{"compound": "Mg4As2S", "space_group": "P-6m2", "system": "P-6m2 order with 50% unlike pairs", "method": "GGA-PBEsol", "E_f [eV per atom]": -0.53}
{"compound": "Pb3Ti2SnO9", "space_group": "Pm", "system": "+2.25% biaxial strain in the (001) plane", "method": "GGA-PBEsol", "V/N [Å³ per atom]": 13.3}
{"compound": "Sc3Ga5N8", "space_group": "P3m1, #156", "method": "GGA-PBE", "C13 [GPa]": 99.32, "C33 [GPa]": 246.6, "C44 [GPa]": 51.45, "Poisson's ratio (Voigt–Reuss–Hill average)": 0.311, "isotropic aggregate VP [km s⁻¹]": 7.065, "shear sound speed (polycrystalline) [km s⁻¹]": 3.701}
{"compound": "zirconium disulphide", "space_group": "Pca21, #29", "system": "+1.5% uniaxial strain along [100]", "method": "RPBE", "CBM effective mass [m0]": 0.80}
{"compound": "SiO2", "space_group": "Pna21", "system": "-3% uniaxial strain along [001]", "method": "MACE-MPA-0 (machine-learned potential)", "V/N [Å³ per atom]": 15.2, "expt.": "unstrained SiO2 (P3221): volume 12.55 Å³/atom (diffraction)"}
{"compound": "NbTiBa2O6", "space_group": "P4/mmm, #123", "method": "optB88-vdW", "average DOS within approximately ±0.2 eV of the Fermi level [states/eV per atom]": 0.217}
{"compound": "AsFeO3", "space_group": "R3m", "method": "GGA-PBE", "V/N [Å³ per atom]": 13.3}
{"compound": "Ho3Co4P4", "space_group": "Immm", "method": "GGA-PBE", "a-axis length [Å]": 3.842, "lattice parameter b [Å]": 6.599, "c [Å]": 12.74}
{"compound": "K4ZnP2", "space_group": "C2221", "system": "+3% biaxial strain in the (001) plane", "method": "GGA-PBEsol", "CBM effective mass [m0]": 0.24}
{"compound": "sinoite (disilicon dinitride oxide)", "system": "+2.4% biaxial strain in the (001) plane", "method": "HSE06@PBE", "computed band gap [eV]": 6.17}
{"compound": "FeLiNa2F6", "space_group": "P-3m1, #164", "method": "SevenNet-0 (machine-learned potential)", "V/N [Å³ per atom]": 13.8}
{"compound": "Ru11Pt", "space_group": "Pmm2", "system": "+0.75% uniaxial strain along [100]", "method": "GFN1-xTB (tight binding)", "strain-induced change in total energy [meV per atom]": 0.948, "stress along the uniaxial loading direction (positive for tension) [GPa]": 2.411}
{"compound": "NiTi2CN2", "space_group": "P3m1, #156", "method": "GGA-PBE", "V/N [Å³ per atom]": 10.4}
{"compound": "aluminium trichloride", "space_group": "C2/m, #12", "system": "+1% biaxial strain in the (001) plane", "method": "PBE+D3(BJ)", "computed band gap [eV]": 5.12}
{"compound": "Co3NiSi8", "space_group": "Pmmm", "system": "+4.5% uniaxial strain along [100], other dimensions held", "method": "GFN1-xTB (tight binding)", "strain-induced change in total energy [meV per atom]": 17.47, "stress along the uniaxial loading direction (positive for tension) [GPa]": 8.195}
{"compound": "FeMgBaH6", "space_group": "F-43m, #216", "method": "SevenNet-0 (machine-learned potential)", "E_f [eV per atom]": -0.33}
{"compound": "MoWS2Te2", "space_group": "P-6m2, #187", "system": "at 4 GPa", "method": "LDA", "minimum optical phonon frequency ω_min at the Γ point (imaginary modes negative) [cm^-1]": 42.23}
{"compound": "MgScCH", "space_group": "P4/mmm, #123", "method": "SevenNet-l3i5 (machine-learned potential)", "V/N [Å³ per atom]": 11.5}
{"compound": "Mn2NCl", "space_group": "P-4m2", "method": "SCAN", "net magnetic moment μ [Bohr magnetons per atom]": 1.58}
{"compound": "AlN", "space_group": "F-43m", "method": "r2SCAN+D3(BJ)", "V/N [Å³ per atom]": 10.4, "expt.": "AlN (P63mc): volume 10.43 Å³/atom (diffraction)"}
{"compound": "PbGe2C", "space_group": "P3m1", "method": "r2SCAN+rVV10", "average DOS within approximately ±0.2 eV of the Fermi level [states/eV per atom]": 0.440, "⟨vF⟩ [10⁵ m/s]": 7.473}
{"compound": "SnPbSr2O6", "space_group": "Fm-3m, #225", "method": "GGA-PBEsol", "remark": "doubtful: it includes the strain energy of another functional's geometry", "E_f [eV per atom]": -1.97}
{"compound": "As2AlNP2", "space_group": "P3m1, #156", "method": "GGA-PBE", "average DOS within approximately ±0.2 eV of the Fermi level [states/eV per atom]": 0.370}
{"compound": "rock-salt lead monosulfide", "method": "GGA-PBEsol", "Hill shear modulus [GPa]": 33.20, "polycrystalline Young's modulus (Hill) [GPa]": 84.08, "C11 [GPa]": 148.8, "C12 [GPa]": 15.47, "C44 [GPa]": 19.98, "expt.": "shear modulus 34.3 GPa (treated as isotropic solid), Young's modulus 70.2 GPa (300 K, from measured sound speeds, ultrasonic pulse-echo), C11 124 GPa (galena, 298 K), C12 29.8 GPa (cubic), C44 25 GPa (galena, single crystal, 298 K)"}
{"compound": "Zr2HF", "space_group": "P-4m2, #115", "system": "at 6 GPa", "method": "GGA-PBE", "remark": "doubtful", "c [Å]": 5.446}
{"compound": "Pb2SSe", "space_group": "P3m1, #156", "method": "GGA-PBE", "V/N [Å³ per atom]": 35.1}
{"compound": "In4BAsSb4", "space_group": "R-3m, #166", "method": "PET-OMAD-S (machine-learned potential)", "minimum optical phonon frequency ω_min at the Γ point (imaginary modes negative) [cm^-1]": -51.75}
{"compound": "Cu2SSe", "space_group": "P3m1, #156", "method": "LDA", "V/N [Å³ per atom]": 17.2}
{"compound": "AlGa2PAs2", "space_group": "I-4m2, #119", "method": "optB88-vdW", "computed smallest direct gap [eV]": 0.932}
{"compound": "AlGaSb2", "space_group": "P3m1, #156", "system": "-1.5% biaxial strain in the (11-20) plane", "method": "PET-OMat-S (machine-learned potential)", "minimum optical phonon frequency ω_min at the Γ point (imaginary modes negative) [cm^-1]": 41.18}
{"compound": "zinc metasilicate", "space_group": "Pnma, #62", "method": "GGA-PBEsol", "E_f [eV per atom]": -2.11, "expt.": "ZnSiO3 (phase not stated): formation enthalpy -294.6 kcal/mol (298 K)"}
{"compound": "Ge3Sn3Si2", "space_group": "Cm", "system": "at 3 GPa", "method": "GGA-PBE", "total density of states (TDOS) at EF [states/eV per atom]": 0.034}